Calculated properties

Formula, Symmetry, Case, Theory, Calculated minimum vertical band gap [eV], observed
Al4GeO8, C2/m, +2% axial strain in the [100] direction, DSH, 8.052, -
ZrO2, Pbca, -, HISS, 6.314, "ZrO2 (monoclinic, P21/c): smallest direct gap = 5.3 eV (electron energy loss spectroscopy)"
KScSe2, P-3m1, -, DFT-PBEsol, 1.668, -
Al4AsSb3, P3m1, +3% uniaxial strain along [0001], PBE0, 1.548, -
RbMgAgTe2, I-4m2, fixed CsMgAgTe2 cell, TASK, 3.136, -
GaAl3BAs5, R3m, -, DFT (r2SCAN), 0.534, -
MgNa2SnSSe3, Cm, -, BEEF-vdW, 1.125, -
BaMg3O4, Cmmm, -, PBEsol+D3(BJ), 2.282, -
KAgZrF6, P312, -, SCAN0, 6.354, -
LuSBr, Pmmn, -, hybrid DFT (HSE06), 3.837, -
SrLaAuS3, Cmcm, -, DD-r2SCANH+SOC, 2.840, -
KInW2O8, P-3m1, -, hybrid DFT (HSE06), 6.339, -